PBEsol run on Rh2CoSb (I4/mmm) finished: lattice constant a = 3.950 Å, lattice constant c = 7.270 Å, density = 11.32 g/cm³, mean distance to the nearest neighbour = 2.684 Å [measured: a = 4.039, c = 7.105 Å (tetragonal D022 Heusler, single crystal, diffraction)]
MS-PBEl run on CsInBiH (cesium indium bismuth hydride) (P3m1), (0001) in-plane biaxial strain of +2% finished: volume = 36.2 Å³ per atom
r²SCAN run on Co4Pt3 (I4/mmm) finished: energy of formation = -0.08 eV per atom
r²SCAN run on intermetallic Ni2AuSn4 (R-3m), at p = 8 GPa finished: volume = 18.5 Å³ per atom
PET-MAD-S 1.6 (machine-learned potential) run on K2PbBr4 (potassium lead bromide) (C2/m) finished: volume = 36.3 Å³ per atom
Stillinger-Weber (force field) run on HgZn4S2Te3 (R3m) (remark: without LO-TO splitting) finished: top optical phonon = 412 cm⁻¹
PBEsol run on CsGaTe2 (cesium gallium telluride) (Ama2) (remark: doubtful: two programs disagree under PBEsol) finished: volume = 44.8 Å³ per atom [measured: CsGaTe2 (C2/c): volume 38.40 Å³/atom (diffraction)]
MACE-MPA-0 (machine-learned potential) run on Li2MoF6 (lithium molybdenum fluoride) (P312) finished: lowest optical phonon at the zone centre (negative if imaginary) = 114.5 cm⁻¹
SevenNet-l3i5+D3(BJ) (machine-learned potential) run on CaInAlSe4 (calcium indium aluminum selenide) (I-4), (100) in-plane biaxial strain of -1% finished: volume = 27.5 Å³ per atom
optPBE-vdW run on CdMnO3 (cadmium manganese oxide) (I4/mcm) (remark: not the ground state) finished: energy of formation = -1.55 eV per atom
PBEsol run on intermetallic Pt3Cu4 (R3m), at p = 1.5 GPa finished: volume = 13.1 Å³ per atom
PBEsol run on La2FeTiSe6 (lanthanum iron titanium selenide) (Fm-3m) finished: volume = 22.3 Å³ per atom
MS-B86bl run on Mg3CdHfO6 (magnesium cadmium hafnium oxide) (R3m) (remark: doubtful: it includes the strain energy of another functional's geometry) finished: energy of formation = -2.14 eV per atom
HSE06 run on intermetallic PtNiAg2Al6 (Amm2) (remark: doubtful: it includes the strain energy of another functional's geometry) finished: energy of formation = -0.32 eV per atom
r2SCAN+D3(BJ) run on ZrPt2S4Te2 (C2/m) finished: density = 6.926 g/cm³, mean distance to the nearest neighbour = 2.492 Å, lattice constant a = 18.40 Å, lattice constant b = 3.611 Å, lattice constant c = 6.264 Å, β of the conventional cell = 94.71 °
TASK run on AgBiTe2 (silver bismuth telluride) (P4/mmm) finished: density of states within about 0.4 eV of the Fermi level = 0.355 states/eV per atom
PET-OMat-S+D3(BJ) (machine-learned potential) run on CS14 (R-3m), at p = 6 GPa (remark: without LO-TO splitting) finished: top optical phonon = 1520 cm⁻¹
r2SCAN+rVV10 run on NbWTa2Te8 (niobium tungsten tantalum telluride) (Pmm2), lattice parameters set to NbWRe2Te8 values finished: density of states within about 0.4 eV of the Fermi level = 0.588 states/eV per atom
HSE06 run on Y5Sc3As2P6 (R-3m) (remark: doubtful: it includes the strain energy of another functional's geometry) finished: energy of formation = -1.75 eV per atom
LDA run on intermetallic U2Ni2In (P4/mbm), (001) in-plane biaxial strain of +1.6% finished: computed band gap = 0.00 eV
PBEsol run on Sr3Pb3N2Bi2 (P-3m1), at p = 4 GPa finished: volume = 24.8 Å³ per atom
PET-MAD-S 1.6 (machine-learned potential) run on NaBaLaBr6 (sodium barium lanthanum bromide) (P3) finished: lowest optical phonon at the zone centre (negative if imaginary) = 54.14 cm⁻¹
r²SCAN run on Pb6SSe2Te3 (C2/m) (remark: doubtful) finished: mean electron mass = 0.15 electron masses
r²SCAN run on PdNiPtSi2 (palladium nickel platinum silicide) (Pmc21), (100) in-plane biaxial strain of +1.2% finished: longest distance from Si to its first shell of neighbours = 2.994 Å, strain normal to the (100) plane = -1.637 %
PBEsol+SOC run on EuNi4Sb2 (R-3m) finished: computed band gap = 0.00 eV
r²SCAN run on intermetallic AgAuSn (F-43m) finished: volume = 22.4 Å³ per atom
r²SCAN run on intermetallic Cr3Ru7 (C2/m) finished: volume = 13.0 Å³ per atom
MACE-MPA-0 (machine-learned potential) run on MgSn2Se3 (C2/m), C2/m order finished: shear modulus (Hill average) = 20.77 GPa, Young's modulus (Hill average) = 54.70 GPa, highest zone-centre vibration of the computed cell = 180.7 cm⁻¹, energy relative to the Immm order = -2.557 meV/atom, Poisson's ratio (Hill average) = 0.317, longitudinal speed of sound in a polycrystal = 3.807 km/s
optPBE-vdW run on InAlSe2 (indium aluminum selenide) (P4/mmm) (remark: without LO-TO splitting) finished: top optical phonon = 151 cm⁻¹
HSE06 run on Sc3Ag3MnSe8 (scandium silver manganese selenide) (R-3m) finished: computed band gap = 0.00 eV
TASK run on Ti3S4SeTe (P3m1) finished: density of states within about 0.2 eV of the Fermi level = 0.293 states/eV per atom
PET-OMAD-S (machine-learned potential) run on Sc4Li4Te7Se (R3m) finished: lowest optical phonon at the zone centre (negative if imaginary) = 56.16 cm⁻¹